| compound | space group | case | observed | functional | remark | result |
|---|---|---|---|---|---|---|
| Pb2ScBiO6 | Fm-3m | on the lattice of Ba2ScBiO6 | - | DFT-HSE06 | - | theoretical E_g^dir 3.399 eV |
| C4H8N3O4As | P1 | - | - | N12 | - | theoretical E_g 3.5 eV |
| Pt4Co4Ga | I4/mmm | - | - | HSEsol | - | near-Fermi-level density of states (DOS, window half-width ≈ 0.2 eV) 0.320 states/eV per atom; spin polarisation in the vicinity of the Fermi level -27.31 %; largest local magnetic moment (spin contribution) 2.351 Bohr magnetons |
| Cu3AsS2Se2 | Fmm2 | +2.4% biaxial strain in the (100) plane | - | HSEsol | - | near-Fermi-level density of states (DOS, window half-width ≈ 0.2 eV) 0.034 states/eV per atom |
| CdHgZn4O6 | P3m1 | - | - | MACE-MPA-0+D3(BJ) (machine-learned potential) | - | frequency of the lowest Γ-point optical mode (negative values denote imaginary frequencies) 11.05 cm^-1 |
| Mn2IrNi3Ga2 | P-4m2 | - | - | SevenNet-l3i5 (machine-learned potential) | - | ΔE_f -0.3 eV per atom |
| V4Ru4Zn3Cu | I4mm | - | - | DFT-r2SCAN | - | near-Fermi-level density of states (DOS, window half-width ≈ 0.4 eV) 0.612 states/eV per atom |
| La2YMn4Sn4 | Immm | - | - | DFT-r2SCAN | not the ground state | theoretical E_g 0.0 eV |
| CsTiI3 | P6_3/mmc | - | - | DFT-r2SCAN | - | near-Fermi-level density of states (DOS, window half-width ≈ 0.2 eV) 0.765 states/eV per atom; spin polarisation in the vicinity of the Fermi level 100 %; largest local magnetic moment (spin contribution) 1.605 Bohr magnetons |
| Ag3AsSe3 | R3c | +0.75% biaxial strain in the (0001) plane | unstrained Ag3AsSe3 (R3c): volume = 23.06 Å³/atom (diffraction) | PET-MAD-S 1.6 (machine-learned potential) | - | average volume per atom 24 Å³ per atom |
| Rb2Ag2HfTe4 | C2/m | - | - | SOGGA | - | ΔE_f -0.7 eV per atom |
| 2H-molybdenum(IV) telluride | - | +1.5% biaxial strain in the (11-20) plane | - | HISS | doubtful | harmonic average of the effective mass of holes over crystal directions 1.114 m0 |
| Kr (krypton) | Im-3m | - | Kr (solid, Fm-3m): exciton binding energy = 1.5 eV (Frenkel exciton ground state), refractive index = 1.346 (at 546.1 nm, solid at the triple point) | HSE06+BSE | - | binding energy of the lowest Q = 0 exciton 2.053 eV; lowest bright exciton energy 6.589 eV; refractive index at 589 nm including excitonic effects 1.477 |
| Ag3Rh3Ir6Al4 | Cm | - | - | DFT-r2SCAN | - | ΔE_f -0.2 eV per atom |
| TiMoReSe6 | Cm | -1.2% biaxial strain in the (010) plane | - | rev-vdW-DF2 | - | average volume per atom 20 Å³ per atom |
| C6H12Bi2O8 | P-1 | - | - | MACE-MPA-0+D3(BJ) (machine-learned potential) | doubtful: it relaxed to a cell whose proportions differ from the given one's by over 8% | average volume per atom 12 Å³ per atom |
| Al5Pt4Mn | P4/mmm | - | - | MACE-MPA-0 (machine-learned potential) | - | elastic stiffness c44 71.96 GPa; ν_H 0.345 |
| MnFeGe | P6_3/mmc | at 3 GPa | - | DFT-PBEsol | - | magnetization M 0.9 μ_B/atom |
| Pt2Cu4Al9 | P-3m1 | on the lattice of Ni2Cu4Al9 | - | MS-PBEl | - | near-Fermi-level density of states (DOS, window half-width ≈ 0.4 eV) 0.232 states/eV per atom |
| WMoS3Se | - | two-dimensional crystal, +2% uniaxial strain in its plane, at right angles to a shortest lattice vector, other dimensions held | - | GFN1-xTB (tight binding) | without LO-TO splitting | top zone-centre optical mode 413 cm^-1 |
| BeMg3Se2Te2 | Pmm2 | - | - | DFT-HSE06 | - | theoretical E_g 2.9 eV |
| Ta5Cr4Mo | P4/mmm | - | - | DFT-PBEsol | - | frequency of the lowest Γ-point optical mode (negative values denote imaginary frequencies) 40.57 cm^-1 |
| Bi2Te3 (dibismuth tritelluride) | P-3m1 | -1% biaxial strain in the (0001) plane | unstrained Bi2Te3 (R-3m): volume = 33.87 Å³/atom (diffraction) | rev-vdW-DF2 | - | average volume per atom 35 Å³ per atom |
| CuIn4AlTe8 | P-42m | - | - | GW (G0W0 from PBEsol) | - | theoretical E_g^dir 0.824 eV |
| Y2RuZnC | P4/mmm | +2% biaxial strain in the (100) plane, other dimensions held | - | DFT-r2SCAN | - | mean nearest-neighbor separation 2.423 Å; shortest bond length from C to its first coordination sphere 1.974 Å; longest center-to-vertex distance in the C coordination polyhedron 1.974 Å |
| Fe4Co4N | I4/mmm | +1.2% shear strain between [110] and [001] | - | MACE-MPA-0 (machine-learned potential) | - | energy difference ΔE with respect to the unstrained lattice 0.637 meV/atom; tangential stress 1.552 GPa |
| AgVS2 | R3m | on the lattice of NaVS2 | - | DFT-PBEsol | - | magnetization M 0.5 μ_B/atom |
| Co7Ag | Fm-3m | - | - | DFT-HSE06 | - | ΔE_f 0.0 eV per atom |
| tetragonal barium dioxide | I4/mmm | - | - | DFT-HSE06 | - | theoretical E_g^dir 3.797 eV |
| Pd5CuCd4 | P4/mmm | +1.5% uniaxial strain along [110] | - | PET-OMAD-S (machine-learned potential) | - | energy difference ΔE with respect to the unstrained lattice 1.061 meV/atom; σ (uniaxial, tension positive) 1.409 GPa |
| NO2 (nitrogen(IV) oxide) | P-1 | - | - | r2SCAN+D3(BJ) | doubtful | effective mass of electrons 3.11 m0 |
| BeHgZn3Se5 | C2 | C2 order with 50% unlike pairs | - | DFT-PBEsol | doubtful: it relaxed to a cell whose proportions differ from the given one's by over 8% | energy measured from that of the Imm2 ordering with an unlike-pair fraction of 40% -0.423 meV/atom |